PET-MAD-S 1.6 (machine-learned potential) run on Li2AgAuSb4 (space group P1) finished: B0 = 18 GPa
HSE06+D3(BJ) run on rhombohedral Bi2Se6Sr3 (space group R-3m), [1-100] axis strained uniaxially by -1.2% finished: calculated energy gap = 1.30 eV
PBEsol+DMFT run on hexagonal SeV (space group P63/mmc) (remark: not the ground state) finished: maximum PM-phase persistent d-shell moment = 2.947 μB, largest instantaneous d-shell magnetic moment = 3.098 μB
SevenNet-l3i5 (machine-learned potential) run on monoclinic Al2O7Sn2 (space group C2/c) finished: formation energy per atom = -2.15 eV atom⁻¹
HSE06+BSE run on zinc-blende MgSe finished: median optical transition energy = 5.288 eV
AK13 run on tetragonal CsCu2P (space group I41/amd), at 1 GPa (remark: doubtful) finished: hole effective mass (harmonic mean over directions) = 1.245 m0
OFR2 run on tetragonal AuInS2 (space group I-42d) finished: calculated energy gap = 0.00 eV
DFT-r2SCAN run on scheelite LuO4P finished: formation energy per atom = -3.24 eV atom⁻¹; vs experiment: LuO4P (I41/amd): formation enthalpy = -1956 kJ/mol (powder, 298.15 K, oxide-melt solution calorimetry)
DFT-HSE06 run on alpha-NbO2 (space group I41/a), +1% biaxial strain in the (001) plane finished: (001) out-of-plane strain = -0.791 %
DFT (LDA) run on cubic Ni (space group Pm-3n) finished: density of electronic states g(E) within roughly 0.2 eV on either side of the Fermi level = 2.055 states/eV per atom, DOS spin polarization near EF = -79.52 %, largest local magnetic moment (spin contribution) = 0.621 μB; vs experiment: Ni (Fm-3m): ordered moment = 0.62 μB (for Ni, neutron scattering)
SOGGA run on tetragonal NbSbVZr (space group I4/mmm) finished: density of electronic states g(E) within roughly 0.2 eV on either side of the Fermi level = 0.836 states/eV per atom
MACE-MPA-0 (machine-learned potential) run on trigonal CrKO8S2 (space group P-3) finished: lowest optical phonon frequency at Γ (imaginary shown as negative) = 76.20 1/cm
SevenNet-0 (machine-learned potential) run on tetragonal ordered ZnSe0.2Te0.8 (space group I-4) finished: formation energy per atom = -0.53 eV atom⁻¹
rVV10 run on monoclinic GeS4Sn2Zn (space group Pm) finished: lowest optical phonon frequency at Γ (imaginary shown as negative) = 39.99 1/cm
DFT-r2SCAN run on monoclinic Co2PtSi3Ti3 (space group Cm), [001] axis strained uniaxially by +2% finished: volume = 14.9 Å^3/atom
PET-OMat-S (machine-learned potential) run on monoclinic CHf3N2 (space group C2/m), C2/m atomic arrangement with 50% mixed pairs finished: B0 = 248 GPa
DFT-r2SCAN run on tetragonal FeNi2Ta (space group P4/mmm) finished: D_calc = 12.14 g cm⁻³, average nearest-neighbor distance = 2.531 angstrom, lattice parameter along the a axis = 3.579 angstrom, c lattice constant = 3.781 angstrom, Fe-site bond length averaged over the 12 nearest neighbours = 2.579 angstrom
DFT-PBEsol run on rhombohedral Fe4Ga2Ni (space group R-3m), +1.5% equibiaxial strain in (0001), other strain components zero (remark: doubtful) finished: strain energy per atom = 7.571 meV per atom
DFT-r2SCAN run on rhombohedral AgPt (space group R-3m), biaxially strained by +0.5% in the (0001) plane finished: lattice parameter along the a axis = 2.811 angstrom, c lattice constant = 28.30 angstrom, D_calc = 15.58 g cm⁻³, average nearest-neighbor distance = 2.811 angstrom, min. Ag–1NN distance = 2.811 angstrom, longest Ag–X distance (X = first-shell neighbor) = 2.899 angstrom
GLLB-SC run on tetragonal Cu2O4Zn (space group I41/a), biaxially strained by -2.4% in the (001) plane finished: calculated energy gap = 1.20 eV
DFT-PBEsol run on monoclinic As3BiSe6 (space group P21/m), biaxially strained by -0.75% in the (001) plane finished: hole effective mass (harmonic mean over directions) = 0.491 m0, strain energy per atom = 0.739 meV per atom, average of the two in-plane principal stresses (tension taken as positive) = -0.583 GPa
rVV10 run on rhombohedral CeHI2 (space group R3m) finished: net magnetic moment μ = 0.25 μB/atom
DFT-PBEsol run on PdCuSn6 (space group R-3) finished: volume = 23.3 Å^3/atom
DFT-r2SCAN run on trigonal GeSi5 (space group P3m1), [11-20] axis strained uniaxially by -1.2% finished: volume = 20.3 Å^3/atom